Sr2CaTeO6 (space group P21/c) was studied in DFT-r2SCAN, where its volume equals 13.9 Å3/atom. When it is measured, the volume is 13.91 Å³/atom (diffraction). Within r2SCAN+rVV10, NiCrTe<sub>4</sub> (space group P2/m) is found to have a monolayer thickness between outermost atomic centers of 3.18 Å, a center-to-center distance between adjacent layers in the bulk of 5.65 Å and a distance of closest approach between atoms of different layers of 3.47 Å. A missing S atom (v<sub>S</sub>) in WMo<sub>2</sub>Se<sub>2</sub>S<sub>4</sub> (space group P3m1) (1b position, (x, y, z) = (1/3, 2/3, 0.42), growth chemical potentials giving the defect its lowest E<sub>form</sub>) was studied in r2SCAN+rVV10 with HSE06 band edges, where its formation energy in the 0 charge state with the Fermi level at the valence band maximum equals 1.93 eV, its formation energy in the -1 charge state with the Fermi level at the valence band maximum equals 2.84 eV and its formation energy in the -2 charge state with the Fermi level at the valence band maximum equals 4.22 eV. Within DFT-r2SCAN, a (001)-oriented SrPd<sub>2</sub>GaAl surface (space group P4/nmm) (Pd-terminated, with 2 Ga beneath and, on the other side, Sr-terminated, with Al beneath) is found to have a mean specific surface energy of 1.14 J m⁻² and an isotropic part of the mean tensile surface stress of -0.2 N/m.